DFT results

At the DFT-r2SCAN level, Pt₄Si (space group P4/nmm, No. 129) (remark: metallic, and in good metals electrons carry most of the heat) shows an electronic thermal conductivity by Wiedemann Franz at 300 K of 63 W/(m K), a bulk over shear modulus of 3.36, a longitudinal sound speed of 4.40 km/s, a transverse sound speed of 2.03 km/s, a mean sound speed of 2.29 km/s, a Debye temperature of 274 K and a minimum lattice thermal conductivity of 0.76 W/(m K).
According to DFT-r2SCAN, YGaAl2 (space group P4/mmm) (remark: metallic, and in good metals electrons carry most of the heat) has an electronic thermal conductivity by Wiedemann Franz at 300 K (PBEsol) of 64 W/(m K), a bulk over shear modulus of 1.29, a longitudinal sound speed of 5.82 km/s, a transverse sound speed of 3.59 km/s, a mean sound speed of 3.96 km/s, a Debye temperature of 442 K and a minimum lattice thermal conductivity of 1.0 W/(m K).
According to DFT-r2SCAN, TiGe2 (space group Cmcm) (remark: metallic, and in good metals electrons carry most of the heat) has an electronic thermal conductivity by Wiedemann Franz at 300 K of 27 W/(m K), a bulk over shear modulus of 1.45, a longitudinal sound speed of 5.78 km/s, a transverse sound speed of 3.46 km/s, a mean sound speed of 3.83 km/s, a Debye temperature of 452 K and a minimum lattice thermal conductivity of 1.1 W/(m K).
At the DFT-r2SCAN level, WRu₂Zn (space group Fm3̄m, No. 225) (remark: metallic, and in good metals electrons carry most of the heat) shows an electronic thermal conductivity by Wiedemann Franz at 300 K of 36 W/(m K), a bulk over shear modulus of 2.20, a longitudinal sound speed of 5.82 km/s, a transverse sound speed of 3.10 km/s, a mean sound speed of 3.46 km/s, a Debye temperature of 427 K and a minimum lattice thermal conductivity of 1.1 W/(m K).
According to DFT-r2SCAN, LiPdIn₂ (space group Fm3̄m, No. 225) (remark: metallic, and in good metals electrons carry most of the heat) has an electronic thermal conductivity by Wiedemann Franz at 300 K of 76 W/(m K), a bulk over shear modulus of 2.48, a longitudinal sound speed of 3.92 km/s, a transverse sound speed of 2.01 km/s, a mean sound speed of 2.25 km/s, a Debye temperature of 258 K and a minimum lattice thermal conductivity of 0.65 W/(m K).
According to DFT-r2SCAN, YNiZnSi₂ (space group I4̄m2, No. 119) (remark: metallic, and in good metals electrons carry most of the heat) has an electronic thermal conductivity by Wiedemann Franz at 300 K of 60 W/(m K), a bulk over shear modulus of 1.58, a longitudinal sound speed of 6.36 km/s, a transverse sound speed of 3.73 km/s, a mean sound speed of 4.14 km/s, a Debye temperature of 492 K and a minimum lattice thermal conductivity of 1.2 W/(m K).
At the DFT-r2SCAN level, Ca₂NiPdZn (space group Imm2, No. 44) (remark: metallic, and in good metals electrons carry most of the heat) shows an electronic thermal conductivity by Wiedemann Franz at 300 K of 65 W/(m K), a bulk over shear modulus of 2.27, a longitudinal sound speed of 4.55 km/s, a transverse sound speed of 2.40 km/s, a mean sound speed of 2.68 km/s, a Debye temperature of 294 K and a minimum lattice thermal conductivity of 0.70 W/(m K).
At the DFT-r2SCAN level, AuZnIn (space group F4̄3m, No. 216) (remark: metallic, and in good metals electrons carry most of the heat) shows an electronic thermal conductivity by Wiedemann Franz at 300 K of 95 W/(m K), a bulk over shear modulus of 5.82, a longitudinal sound speed of 3.26 km/s, a transverse sound speed of 1.22 km/s, a mean sound speed of 1.38 km/s, a Debye temperature of 149 K and a minimum lattice thermal conductivity of 0.42 W/(m K).
At the DFT-r2SCAN level, Nb₃Ru (space group P4/mmm, No. 123) (remark: metallic, and in good metals electrons carry most of the heat) shows an electronic thermal conductivity by Wiedemann Franz at 300 K of 85 W/(m K), a bulk over shear modulus of 2.56, a longitudinal sound speed of 5.89 km/s, a transverse sound speed of 2.99 km/s, a mean sound speed of 3.35 km/s, a Debye temperature of 390 K and a minimum lattice thermal conductivity of 1.0 W/(m K).
At the DFT-r2SCAN level, Nb₆NiRh (space group Pm3̄, No. 200) (remark: metallic, and in good metals electrons carry most of the heat) shows an electronic thermal conductivity by Wiedemann Franz at 300 K of 9.6 W/(m K), a bulk over shear modulus of 2.34, a longitudinal sound speed of 5.97 km/s, a transverse sound speed of 3.11 km/s, a mean sound speed of 3.48 km/s, a Debye temperature of 406 K and a minimum lattice thermal conductivity of 1.0 W/(m K).
At the DFT-r2SCAN level, Sc2Ir3Al (space group Cmmm) (remark: metallic, and in good metals electrons carry most of the heat) shows an electronic thermal conductivity by Wiedemann Franz at 300 K of 150 W/(m K), a bulk over shear modulus of 1.97, a longitudinal sound speed of 5.19 km/s, a transverse sound speed of 2.86 km/s, a mean sound speed of 3.18 km/s, a Debye temperature of 380 K and a minimum lattice thermal conductivity of 0.98 W/(m K).
At the DFT-r2SCAN level, LiRuGa₂ (space group Fm3̄m, No. 225) (remark: metallic, and in good metals electrons carry most of the heat) shows an electronic thermal conductivity by Wiedemann Franz at 300 K of 32 W/(m K), a bulk over shear modulus of 2.86, a longitudinal sound speed of 5.05 km/s, a transverse sound speed of 2.47 km/s, a mean sound speed of 2.77 km/s, a Debye temperature of 346 K and a minimum lattice thermal conductivity of 0.98 W/(m K).
In the lab, MoP (hexagonal WC-type, P-6m2) shows a Debye temperature of 573 K (single crystal, calorimetric, specific heat). According to DFT-r2SCAN, molybdenum phosphide (space group I4₁md, No. 109) (remark: metallic, and in good metals electrons carry most of the heat) has an electronic thermal conductivity by Wiedemann Franz at 300 K of 26 W/(m K), a bulk over shear modulus of 1.86, a longitudinal sound speed of 7.37 km/s, a transverse sound speed of 4.12 km/s, a mean sound speed of 4.59 km/s, a Debye temperature of 561 K and a minimum lattice thermal conductivity of 1.5 W/(m K).
According to DFT-r2SCAN, Sc₃In₂Al (space group P4/mmm, No. 123) (remark: metallic, and in good metals electrons carry most of the heat) has an electronic thermal conductivity by Wiedemann Franz at 300 K (PBEsol) of 25 W/(m K), a bulk over shear modulus of 1.64, a longitudinal sound speed of 5.17 km/s, a transverse sound speed of 3.00 km/s, a mean sound speed of 3.33 km/s, a Debye temperature of 358 K and a minimum lattice thermal conductivity of 0.81 W/(m K).
At the DFT-r2SCAN level, LaPdAu₄ (space group P6̄m2, No. 187) (remark: metallic, and in good metals electrons carry most of the heat) shows an electronic thermal conductivity by Wiedemann Franz at 300 K of 21 W/(m K), a bulk over shear modulus of 3.86, a longitudinal sound speed of 3.49 km/s, a transverse sound speed of 1.53 km/s, a mean sound speed of 1.73 km/s, a Debye temperature of 188 K and a minimum lattice thermal conductivity of 0.49 W/(m K).
In experiments on Nb2AlC (P63/mmc), the longitudinal speed of sound is 7.125 km/s (polycrystal, ultrasonic speeds of sound), the transverse speed of sound is 4306 m/s (211 MAX phase) and the Debye temperature is 540 K (polycrystal, calorimetric, low-temperature heat capacity). According to DFT-r2SCAN, 211 MAX phase Nb₂AlC (remark: metallic, and in good metals electrons carry most of the heat) has an electronic thermal conductivity by Wiedemann Franz at 300 K of 45 W/(m K), a bulk over shear modulus of 1.55, a longitudinal sound speed of 7.34 km/s, a transverse sound speed of 4.32 km/s, a mean sound speed of 4.79 km/s, a Debye temperature of 584 K and a minimum lattice thermal conductivity of 1.5 W/(m K).
At the DFT-r2SCAN level, Ni6Zn2N (space group P4/mmm) (remark: metallic, and in good metals electrons carry most of the heat) shows an electronic thermal conductivity by Wiedemann Franz at 300 K (PBEsol) of 14 W/(m K), a bulk over shear modulus of 2.56, a longitudinal sound speed of 5.92 km/s, a transverse sound speed of 3.00 km/s, a mean sound speed of 3.37 km/s, a Debye temperature of 456 K and a minimum lattice thermal conductivity of 1.4 W/(m K).
At the DFT-r2SCAN level, SrMgAl₄ (space group P6/mmm, No. 191) (remark: metallic, and in good metals electrons carry most of the heat) shows an electronic thermal conductivity by Wiedemann Franz at 300 K of 45 W/(m K), a bulk over shear modulus of 1.89, a longitudinal sound speed of 5.51 km/s, a transverse sound speed of 3.07 km/s, a mean sound speed of 3.42 km/s, a Debye temperature of 361 K and a minimum lattice thermal conductivity of 0.81 W/(m K).
At the DFT-r2SCAN level, Zr4AuAlN2 (space group P-6m2) (remark: metallic, and in good metals electrons carry most of the heat) shows an electronic thermal conductivity by Wiedemann Franz at 300 K of 19 W/(m K), a bulk over shear modulus of 1.88, a longitudinal sound speed of 5.93 km/s, a transverse sound speed of 3.30 km/s, a mean sound speed of 3.68 km/s, a Debye temperature of 430 K and a minimum lattice thermal conductivity of 1.1 W/(m K).
At the DFT-r2SCAN level, Mg2In (space group Immm) (remark: metallic, and in good metals electrons carry most of the heat) shows an electronic thermal conductivity by Wiedemann Franz at 300 K (PBEsol) of 130 W/(m K), a bulk over shear modulus of 2.39, a longitudinal sound speed of 4.21 km/s, a transverse sound speed of 2.18 km/s, a mean sound speed of 2.44 km/s, a Debye temperature of 257 K and a minimum lattice thermal conductivity of 0.60 W/(m K).
According to DFT-r2SCAN, PrNi2B2C (space group I4/mmm) (remark: metallic, and in good metals electrons carry most of the heat) has an electronic thermal conductivity by Wiedemann Franz at 300 K of 45 W/(m K), a bulk over shear modulus of 2.36, a longitudinal sound speed of 6.31 km/s, a transverse sound speed of 3.28 km/s, a mean sound speed of 3.68 km/s, a Debye temperature of 486 K and a minimum lattice thermal conductivity of 1.4 W/(m K).
According to DFT-r2SCAN, chromium arsenide (space group P6₃/mmc, No. 194) (remark: metallic, and in good metals electrons carry most of the heat) has an electronic thermal conductivity by Wiedemann Franz at 300 K (PBEsol) of 13 W/(m K), a bulk over shear modulus of 1.54, a longitudinal sound speed of 5.52 km/s, a transverse sound speed of 3.26 km/s, a mean sound speed of 3.61 km/s, a Debye temperature of 421 K and a minimum lattice thermal conductivity of 1.0 W/(m K).
According to r2SCAN+rVV10, Ba2TaSe2S2 (space group I4/mmm) (remark: metallic, and in good metals electrons carry most of the heat) has an electronic thermal conductivity by Wiedemann Franz at 300 K (r2SCAN) of 8.4 W/(m K), a bulk over shear modulus of 1.96, a longitudinal sound speed of 4.29 km/s, a transverse sound speed of 2.37 km/s, a mean sound speed of 2.64 km/s, a Debye temperature of 262 K and a minimum lattice thermal conductivity of 0.56 W/(m K).
According to DFT-r2SCAN, TiNbP (space group Pnma) (remark: metallic, and in good metals electrons carry most of the heat) has an electronic thermal conductivity by Wiedemann Franz at 300 K of 21 W/(m K), a bulk over shear modulus of 1.78, a longitudinal sound speed of 7.22 km/s, a transverse sound speed of 4.09 km/s, a mean sound speed of 4.55 km/s, a Debye temperature of 544 K and a minimum lattice thermal conductivity of 1.4 W/(m K).